Computed values

HSE06 predicts that C10H24N2NiO6 in C2 has a net spin moment of 0.0 μB per atom.

HSE06 predicts that CaTiF6 in Fm-3m (on the lattice of CaWF6) has a computed energy band gap of 6.8 eV.

PBEsol+DMFT predicts that FeGe2 in I4/mcm (-0.75% uniaxial strain along [001]) has a computed energy band gap of 0.0 eV. Measurements on unstrained FeGe2 (I4/mcm) find a band gap of 0 eV (metallic, no gap).

HSE06 predicts that NaLi3Au4Br8 in R-3m (+2.4% biaxial strain in the (0001) plane, other dimensions held) has a mean NN distance of 2.522 Å, a minimum first-shell distance around Li of 2.806 Å and a longest Li–neighbour distance in the first coordination sphere of 2.860 Å.

r2SCAN+rVV10 gives MoS2 in R-3m a DOS within ~0.2 eV of EF of 0.452 states/eV per atom and an avg. Fermi velocity vF of 3.563 10⁵ m/s.

EAM (force field) gives Au4AgCuAl2 in R-3m a lowest optical phonon frequency at Γ (imaginary shown as negative) of 43.37 cm-1.

PBEsol+SOC predicts that EuIr2Sb2 in I4/mmm has a net spin moment of 1.4 μB per atom.

PBEsol gives MgCdZnHgS4 in Pmm2 (remark: without LO-TO splitting) a highest Γ-point phonon frequency of 364 cm-1.